Simulation summary

Task: estimate the optB88-vdW result for PSeTa [Immm, orthorhombic].
Answer: lowest zone-center optical phonon frequency (negative if imaginary) 94.48 cm^-1

Task: estimate the r²SCAN result for B11 TiAu [P4/nmm].
Answer: a 3.325 Å, unit cell dimension c 6.088 Å, ρ_calc 12.08 g/cm3 and mean NN distance 2.720 Å
In experiments on it, a = 3.335, c = 6.028 Å.

Q: What does r²SCAN give for La4O4TeS [Cmmm] (remark: doubtful)?
A: The electron effective mass m* is 0.76 m₀.

Q: What does HSE give for Fe2PtPd [P4/mmm] (+0.8% biaxial strain in the (001) plane)?
A: The density of states N(E) averaged over approximately E_F ± 0.2 eV is 0.395 states/eV per atom, the spin polarization near the Fermi level is -60.21 %, the highest spin moment of any atom is 3.534 Bohr magnetons, the strain-induced change in total energy is 1.398 meV/atom and the average in-plane stress (σ_xx + σ_yy)/2 (tensile > 0) is 1.511 GPa.

Q: What does r²SCAN give for Ba₂O₆RuZn [Fm3̄m, cubic] (+2% uniaxial strain along [111]) (remark: not the ground state)?
A: The density of states N(E) averaged over approximately E_F ± 0.2 eV is 0.504 states/eV per atom, the spin polarization near the Fermi level is 100 %, the highest spin moment of any atom is 1.194 Bohr magnetons, the strain-induced change in total energy is 3.299 meV/atom and the uniaxial stress (+ tensile, − compressive) is 3.995 GPa.

Task: estimate the GGA-PBEsol result for CaCd₂Sb₂ [P3̄m1, trigonal].
Answer: lowest zone-center optical phonon frequency (negative if imaginary) 45.66 cm^-1

Q: What does GGA-PBEsol give for Mg₄O₈SnZr [P2/m, monoclinic]?
A: The electron effective mass m* is 0.41 m₀.

Task: estimate the GGA-PBEsol result for Mg₄N₆PSb [Cm, monoclinic].
Answer: total (electronic + ionic) dielectric constant 9.5

Task: estimate the r²SCAN result for CuGe₃La [I4mm, tetragonal].
Answer: ρ_calc 7.086 g/cm3, mean NN distance 2.614 Å, a 4.578 Å, unit cell dimension c 9.399 Å and mean distance d_avg of the 5 nearest atoms from the Cu site 2.477 Å

Task: estimate the PET-OMat-S (machine-learned potential) result for Al₄ScTa [F4̄3m, cubic].
Answer: G_Hill 87.33 GPa, Young's modulus E in the Hill approximation 209.3 GPa, C11 240.4 GPa, C12 53.27 GPa, C44 83.39 GPa and Poisson's ratio (Hill) 0.198

Task: estimate the GGA-PBEsol result for In₂NV₂ [R3̄m, rhombohedral].
Answer: volume per atom 15.1 Å^3/atom

Q: What does r²SCAN give for NbPt2Ni [I-4m2]?
A: The density of states N(E) averaged over approximately E_F ± 0.2 eV is 0.487 states/eV per atom, the average Fermi velocity is 4.346 10⁵ m/s, the isotropically averaged Drude plasma energy is 4.426 eV, the basal-plane Drude plasma energy ħω_p is 4.508 eV, the Drude plasma energy ħω_p along the c axis is 4.258 eV and the ⟨ρλ⟩ (orientational average) is 13.04 10⁻¹⁶ Ω m².